{"formula": "C54 titanium digermanide", "sg": "Fddd, No. 70", "xc": "HSE03", "theoretical electronic band gap [eV]": 0.00, "lab value": "band gap 0 eV (metallic, no gap)"}
{"formula": "intermetallic La4Pt2CuAg5", "sg": "Fmm2, No. 42", "xc": "HISS", "remark": "doubtful: the cell and its end members may not have kept one structure", "mixing energy relative to La2PtCu3 and La2PtAg3 in the Pmm2 structure [meV atom⁻¹]": 15.61}
{"formula": "HfPtSSe3", "sg": "P3m1", "xc": "r²SCAN+SOC", "remark": "doubtful: it includes the strain energy of another functional's geometry", "enthalpy of formation [eV per atom]": -1.06}
{"formula": "Ca2CuPtN (calcium copper platinum nitride)", "sg": "P4/mmm, No. 123", "xc": "DFT-PBEsol", "ρλ perpendicular to the c-axis [10⁻¹⁶ Ω m²]": 93.24, "ρλ along the c-axis [10⁻¹⁶ Ω m²]": 40.95, "isotropic Poisson ratio (VRH)": 0.268, "polycrystalline longitudinal sound velocity [km s⁻¹]": 4.762, "shear sound speed (polycrystalline) [km s⁻¹]": 2.682, "Debye temperature from elastic constants [K]": 344.1}
{"formula": "intermetallic WPt", "sg": "Pmma, No. 51", "case": "fixed VPt cell", "xc": "WC", "remark": "doubtful: the average over energy may be far from the value at the Fermi level itself, and can even change the other way", "density of states N(E) averaged over approximately EF ± 0.2 eV [states/eV per atom]": 0.605}
{"formula": "intermetallic Fe2CuAl3", "sg": "P4/mmm, No. 123", "case": "+0.75% uniaxial strain parallel to [110]", "xc": "PET-OMat-S (machine-learned potential)", "remark": "without LO-TO splitting", "ω_max(Γ) [cm-1]": 366}
{"formula": "intermetallic NiRu3", "sg": "C2/m, No. 12", "xc": "MACE-MPA-0 (machine-learned potential)", "enthalpy of formation [eV per atom]": 0.14}
{"formula": "Ga3PAsSb", "sg": "Imm2, No. 44", "xc": "DFT (LDA)", "theoretical minimum vertical band gap [eV]": 0.328}
{"formula": "BaO (baria)", "sg": "P63/mmc, No. 194", "case": "pressurized to 2 GPa", "xc": "hybrid DFT (HSE06)", "theoretical minimum vertical band gap [eV]": 3.434, "lab value": "BaO (NaCl type, Fm-3m) at ambient pressure: smallest direct gap 3.98 eV (single crystal, 2 K, direct gap at X point)"}
{"formula": "RbLiSnCl6 (rubidium lithium tin chloride)", "sg": "P312, No. 149", "case": "pressurized to 1 GPa", "xc": "DFT (r2SCAN)", "softest optical mode frequency at q = 0 (negative if unstable) [cm-1]": 49.65, "mean electronic dielectric constant ε∞": 2.641, "directionally averaged long-wavelength refractive index": 1.625, "birefringence (ne − no)": -0.070}
{"formula": "Sn2GeC9", "sg": "P3m1, No. 156", "xc": "DFT-PBEsol", "V/N [Å3/atom]": 9.5}
{"formula": "Fe7Al2", "sg": "P-3m1", "case": "+2.4% biaxial strain in the (0001) plane", "xc": "r²SCAN-L", "density of states N(E) averaged over approximately EF ± 0.2 eV [states/eV per atom]": 0.600, "spin polarization near the Fermi level [%]": -25.34, "largest atomic spin magnetic moment [μ_B]": 2.466, "energy difference ΔE with respect to the unstrained lattice [meV atom⁻¹]": 12.94, "average in-plane normal stress (+ tensile, − compressive) [GPa]": 8.556}
{"formula": "Cs2ZnSiTe4", "sg": "I-42m, No. 121", "xc": "DFT (LDA)", "enthalpy of formation [eV per atom]": -0.62}
{"formula": "GaIn2AlN4 (gallium indium aluminum nitride)", "sg": "I-4, No. 82", "xc": "hybrid DFT (HSE06)", "theoretical electronic band gap [eV]": 2.08}
{"formula": "ZnHfN2 (zinc hafnium nitride)", "sg": "R-3m, No. 166", "xc": "DFT (r2SCAN)", "V/N [Å3/atom]": 13.7}
{"formula": "intermetallic ZrAgZn2", "sg": "Fm-3m, No. 225", "xc": "DFT-PBEsol", "stiffness matrix element C44 [GPa]": 61.65, "Drude ħω_p (rms average over x, y and z) [eV]": 4.731, "direction-averaged resistivity scaling figure of merit (ρ0λ) [10⁻¹⁶ Ω m²]": 12.50, "isotropic Poisson ratio (VRH)": 0.331, "polycrystalline longitudinal sound velocity [km s⁻¹]": 4.620, "shear sound speed (polycrystalline) [km s⁻¹]": 2.321}
{"formula": "intermetallic Mo3Ir", "sg": "Pm-3n, No. 223", "case": "ε = +2% along [111], all other strain components zero", "xc": "DFT (LDA)", "theoretical electronic band gap [eV]": 0.00, "lab value": "unstrained Mo3Ir (Pm-3n): band gap 0 eV (a metal, no gap)"}
{"formula": "InAl3Sb4", "sg": "P-43m", "xc": "DFT-PBEsol", "V/N [Å3/atom]": 30.4}
{"formula": "Y3ZnHgIn", "sg": "I4/mmm", "xc": "DFT-PBEsol", "incompressibility [GPa]": 69}
{"formula": "epsilon-molybdic anhydride", "xc": "rVV10", "softest optical mode frequency at q = 0 (negative if unstable) [cm-1]": 92.09}
{"formula": "CuAsS", "sg": "Pmn21, No. 31", "xc": "BEEF-vdW", "density of states N(E) averaged over approximately EF ± 0.2 eV [states/eV per atom]": 0.344}
{"formula": "ZnSiSb2", "sg": "I-42d, No. 122", "xc": "r²SCAN+D3(BJ)-ATM", "remark": "doubtful", "electron band mass [m_e]": 0.16}
{"formula": "La2AuO2 (lanthanum gold oxide)", "sg": "I4/mmm, No. 139", "case": "fixed Y2AuO2 cell", "xc": "hybrid DFT (HSE06)", "density of states N(E) averaged over approximately EF ± 0.2 eV [states/eV per atom]": 0.246}
{"formula": "L21 Cu2ZnAl", "sg": "Fm-3m, No. 225", "xc": "DFT (r2SCAN)", "density of states N(E) averaged over approximately EF ± 0.2 eV [states/eV per atom]": 0.168, "⟨vF⟩ [10⁵ m/s]": 14.46, "Drude ħω_p (rms average over x, y and z) [eV]": 8.527, "direction-averaged resistivity scaling figure of merit (ρ0λ) [10⁻¹⁶ Ω m²]": 9.650}
{"formula": "KNaAg2C4N4", "sg": "P2/m, No. 10", "case": "pressurized to 8 GPa", "xc": "PBE0", "theoretical minimum vertical band gap [eV]": 4.367}
{"formula": "Nb3SeTe8", "sg": "C2/m, No. 12", "case": "sheared by +1.12% between the [100] and [010] axes", "xc": "r²SCAN+D3(BJ)", "mean nearest-neighbor separation [Å]": 2.765, "distance from tellurium to the closest atom in its first coordination shell [Å]": 2.736, "longest Te–neighbour distance in the first coordination sphere [Å]": 2.969}
{"formula": "SbAlO2S", "sg": "P4mm, No. 99", "xc": "DFT (LDA)", "remark": "doubtful: the cell is unstable against strain in DFT", "isotropic shear modulus μ (Hill approximation) [GPa]": 34.18, "E_VRH [GPa]": 93.64, "stiffness matrix element C11 [GPa]": 234.1, "stiffness matrix element C12 [GPa]": 133.1, "stiffness matrix element C13 [GPa]": 68.25, "stiffness matrix element C33 [GPa]": 140.1}
{"formula": "ordered In0.25Al0.75N", "sg": "R3m, No. 160", "case": "(0001)-plane biaxial strain: +1.2%", "xc": "CHGNet 0.3.0 (machine-learned potential)", "V/N [Å3/atom]": 12.1}
{"formula": "HfSiO4", "sg": "I41/amd", "case": "-2% biaxial strain in the (110) plane", "xc": "DFT-PBEsol", "energy difference ΔE with respect to the unstrained lattice [meV atom⁻¹]": 9.346, "average in-plane normal stress (+ tensile, − compressive) [GPa]": -7.033}
{"formula": "kesterite-type copper zinc tin selenide", "xc": "hybrid DFT (HSE06)", "theoretical minimum vertical band gap [eV]": 0.901, "lab value": "band gap 0.95 eV (tetragonal (kesterite or stannite), 300 K, spectroscopic ellipsometry)"}
{"formula": "NaBiSe2 (sodium bismuth selenide)", "sg": "R3m, No. 160", "xc": "DFT (r2SCAN)", "lattice parameter a [Å]": 4.159, "c [Å]": 21.99, "crystallographic density Dx [g/cm3]": 5.895, "mean nearest-neighbor separation [Å]": 2.979, "lab value": "NaBiSe2 (NaCl type, disordered cations, Fm-3m): density 6.4 g/cm³ (powder, pycnometer)"}
{"formula": "In5AlSb3As3", "sg": "P3m1", "xc": "r²SCANh", "theoretical electronic band gap [eV]": 0.23}